## Li2CrO4 [Fd-3m]
r2SCAN results
Fröhlich coupling α of the electrons: 4.20
binding of the electrons' large polaron: 322.8 meV
Fröhlich coupling α of the holes: 3.68
binding of the holes' large polaron: 280.6 meV
electronic permittivity behind the polarons: 3.58
static permittivity behind the polarons: 12.3

## Li2TeI4 [Cmcm, orthorhombic]
HSE06 results
theoretical least direct gap: 1.70 eV

## Pd3NiHg2S6 [P-3m1, trigonal]
r²SCAN+rVV10 results
net moment: 0.00 μB/atom

## OsZrSi [Pnma, orthorhombic]
PBE results
theoretical band gap: 0.00 eV
experiment: band gap 0 eV (a metal, no gap)

## IrAu2Zn3 [Amm2]
r2SCAN results
density: 14.43 g/cm³
energy above competing phases: 6 meV/atom
cohesive energy: 3.29 eV/atom
states at Fermi level: 0.27 per eV per atom

## Cr3Ga [R-3m]
r²SCAN+rVV10 results
net moment: 0.00 μB/atom

## V3Ti3Sb2 [R32, rhombohedral]
PBE results
density: 6.85 g/cm³
energy above competing phases: 57 meV/atom
cohesive energy: 4.93 eV/atom
states at Fermi level: 1.62 per eV per atom

## Ni2Co2LaB4 [P-4, tetragonal]
PBE results
density: 7.06 g/cm³
energy above competing phases: 51 meV/atom
cohesive energy: 5.83 eV/atom
states at Fermi level: 0.56 per eV per atom